Computed values

cubic BaSnO3 (Pm-3m); PBEsol; V/N: 14 Å3/atom [measured: volume = 13.87 Å³/atom (diffraction)]
Sr3CaSn2O8 (Pm); r2SCAN; orientationally averaged effective hole mass (harmonic average): 3.059 m_e; ω_max(Γ) of the simulation cell: 606.2 cm^-1; mixing enthalpy with respect to Pbam Ca2SnO4 and Pbam Sr2SnO4: 6.837 meV atom⁻¹
CoNi8 (I4/mmm); PET-OMat-S (machine-learned potential); V/N: 11 Å3/atom
CsIn4Br5 (I4/m); r2SCAN; volumetric mass density: 4.200 g/cc; nearest-neighbor distance averaged over all atoms: 3.171 Å; lattice parameter a: 10.72 Å; c-axis lattice parameter: 6.819 Å; average distance from the Br site to its 6 nearest neighbors: 3.403 Å
ordered Ga0.2Al0.8P (I-4m2); LDA; enthalpy of formation: -0.6 eV atom⁻¹
Sc4Ag4AlIn3 (Imm2); r2SCAN; enthalpy of formation: -0.4 eV atom⁻¹
ScTiW (Imma); PBEsol (remark: without LO-TO splitting); top zone-centre optical mode: 286 cm^-1
BaAg2SnO4 (I222); HSE06; calculated electronic band gap: 0.9 eV
Sc2ZrIn (Pmmm); LDA; V/N: 21 Å3/atom
Ni2AgAl3 (Cmmm); PBEsol; lowest optical phonon frequency at Γ (imaginary shown as negative): 66.36 cm^-1
Pb3Bi2S6 (R-3m), on the lattice of Pb3Bi2Se6; r²SCAN+rVV10 (remark: without LO-TO splitting); top zone-centre optical mode: 235 cm^-1
TaAu5 (C2/m), at 9 GPa; PBEsol; lowest optical phonon frequency at Γ (imaginary shown as negative): 53.89 cm^-1